Crystal  Space group  Case  Method  Remark  Ionization potential (IP) [eV]  lab value
rock-salt lithium chloride  Fm-3m, No. 225  (110)-oriented surface, 14.3 Å slab  optB88-vdW  -  6.66  -
K3P (tripotassium phosphide)  P63/mmc, No. 194  (10-11)-oriented surface, 8.9 Å slab  r²SCAN  -  2.05  -
3R-molybdenum(IV) sulfide  -  2D slab, 2-layer stack  r²SCAN+rVV10  doubtful  5.62  MoS2 (2H monolayer, P63/mmc): ionisation energy = 6.02 eV (monolayer, UPS)
AlGaSe3  Cc, No. 9  (010)-oriented surface, 6.8 Å slab  HSE06@PBE  -  6.21  -
ZrPtS2Se2  Pm  sheet, 1 layer  HSE06@PBE  doubtful  5.74  -
AlIn2Sb3  P3m1, No. 156  (11-20)-oriented surface, 9.1 Å slab  LDA  -  4.76  -
Pb2SnSeTe2  P-3m1, No. 164  (10-10)-oriented surface, 11.5 Å slab  PBEsol  -  4.40  -
CdS (cadmium(II) sulfide)  P63/mmc, No. 194  (10-10)-oriented surface, 9.9 Å slab  PBEsol  -  5.70  CdS (P63mc): ionisation energy = 7.21 eV
NaNO2  Imm2  (010) surface, 8.2 Å film  r²SCAN  -  6.52  -
altaite (lead(II) telluride)  -  (001)-oriented surface, 9.6 Å slab  vdW-DF-cx  -  4.59  PbTe (Fm-3m): ionisation energy = 5 eV (photoemission threshold)
Ga3PAs2  Imm2, No. 44  (010)-oriented surface, 17.8 Å slab  SCAN  -  5.20  -
Bi2O2Se  I4/mmm  (101) surface, 3.7 Å film  LDA  -  5.23  Bi2O2Se (I4/mmm): ionisation energy = 5.1 eV (n-type, valence band level)